{"compound": "CdSnSiS4", "space_group": "I-4", "method": "r2SCAN+rVV10", "ΔEf [eV/atom]": -0.64}
{"compound": "MgNbC2O5", "space_group": "C2/m", "method": "r2SCAN+rVV10", "static dielectric constant ε0": 30.3}
{"compound": "Rb2PdC2", "space_group": "P-3m1", "method": "DFT-r2SCAN", "V/N [Å³/atom]": 26.5, "lab value": "volume = 26.30 Å³/atom (diffraction)"}
{"compound": "Ba[BO(OH)2]2", "space_group": "C2/m", "method": "DFT-r2SCAN", "theoretical density [g/cm³]": 3.02, "E_compound − E_competing phases [meV/atom]": 32, "atomisation energy per atom [eV/atom]": 5.18}
{"compound": "Y4O5Cl2", "space_group": "R-3m", "method": "r2SCAN+D4", "magnetic moment [Bohr magnetons per atom]": 0.00}
{"compound": "NaLaW2O8", "space_group": "I-4", "method": "DFT-r2SCAN", "ΔEf [eV/atom]": -2.75}
{"compound": "BaHgSnS4", "space_group": "Ama2", "method": "r2SCAN+rVV10", "magnetic moment [Bohr magnetons per atom]": 0.00}
{"compound": "gold(I) sulfide", "space_group": "Pn-3m", "method": "DFT-HSE06", "computed smallest direct band-gap energy Eg,dir [eV]": 2.89}